wurtzite SiC(10-10) surface, 10.7 Å thick hydrogen-passivated film by PBEsol+D3 → theoretical smallest direct gap 2.895 eV; vs expt.: bulk SiC (cubic, F-43m): smallest direct gap 6.0 eV (300 K)
Bi3SbSe2Te4 (Cm) by GGA-PBEsol → lattice constant a 20.10 Å, lattice constant b 4.275 Å, lattice constant c 7.388 Å, density 7.491 g/cm³, mean distance to the nearest neighbour 2.935 Å, β of the conventional cell 98.22 °
Pb4S2SeTe (R3m) by GGA-PBE (remark: without LO-TO splitting) → highest zone-center phonon frequency 211 cm-1
CdZn3S2Se2(11-20) surface (P3m1), 8.0 Å thick by PET-OMat-S+D3(BJ) (machine-learned potential) → surface energy 0.45 J/m2
BaSnS2, (010) film, about 12 Å thick by TPSS → electron affinity 1.80 eV
BaGaGeH (Cm), neutral hydrogen vacancy (V_H), biaxial ε_∥ = +4.5% on (11-20), 32 atoms/cell by r²SCAN → theoretical gap between filled and empty levels 0.000 eV
MgZn3O4(010) surface (Amm2), 11.7 Å thick by HSE06@PBE (remark: doubtful: the k-points may have missed a band edge, or a crossing of bands) → electron affinity 6.12 eV
zincblende HgTe(110) surface, 4.7 Å thick by GGA-PBEsol → electron affinity 3.89 eV; vs expt.: HgTe (F-43m): electron affinity 5.5 eV
CdHg3Te4 (Pm-3m) by LDA → volume 26.4 Å³/atom
Pt2Al3 (P-3m1), substitutional gallium on the aluminum site (Ga_Al) (6-fold site), 1 of 18 replaced by GGA-PBE → lattice constant a 4.238 Å, lattice constant c 5.248 Å, mean distance from the doped site to its 6 nearest neighbours 2.613 Å, change in volume per atom 0.231 %
L11 PtPd(11-20) surface (R-3m), 9.8 Å thick by GGA-PBE → theoretical band gap 0.00 eV
Al6As5P (Cm) by GGA-PBE → formation energy -0.51 eV/atom
Ru (Fm-3m) by optB88-vdW → density of states within about 0.2 eV of the Fermi level 1.125 states/eV per atom, mean Fermi velocity 6.696 10⁵ m/s
3R-MoS2, 2D sheet, 1-layer slab by HSE (remark: doubtful: the step to a band edge, which was taken from another method's bands, may not hold here) → theoretical band gap 2.40 eV
MgZn4Te5 (R3m) by r²SCAN → hole mass (harmonic mean over directions) 0.274 m_e
NaCl-type BaTe by optB88-vdW → hole mass (harmonic mean over directions) 0.371 m_e
Sr2HfSnO6(100) surface (I4/m), 11.4 Å thick by GGA-PBEsol → ionization energy 6.11 eV
RuAl (R-3m) by revPBE → density of states within about 0.4 eV of the Fermi level 0.756 states/eV per atom
LuGaO3 (P63/mmc) by GGA-PBEsol (remark: doubtful) → theoretical band gap 2.63 eV
ScGa2Al3N6 (C2/m), (010) surface, 4.5 Å film by MACE-MPA-0+D3(BJ) (machine-learned potential) → surface energy 2.86 J/m2
MoN, (11-20) thin film, with a thickness of about 7 Å by LDA → theoretical band gap 0.00 eV
MnPtS4 (P2/m), 2D sheet, N = 2 layers by r²SCAN → largest spin moment on one atom 3.180 μB
SiGe (P1) by r²SCAN → theoretical gap between filled and empty levels 0.119 eV
CuInSe2(100) surface (Pmn21), 6.2 Å thick by PBE+D3 → ionization energy 4.79 eV; vs expt.: CuInSe2 (I-42d): ionisation energy 5.65 eV (single crystal, (011) face, photoelectron spectroscopy)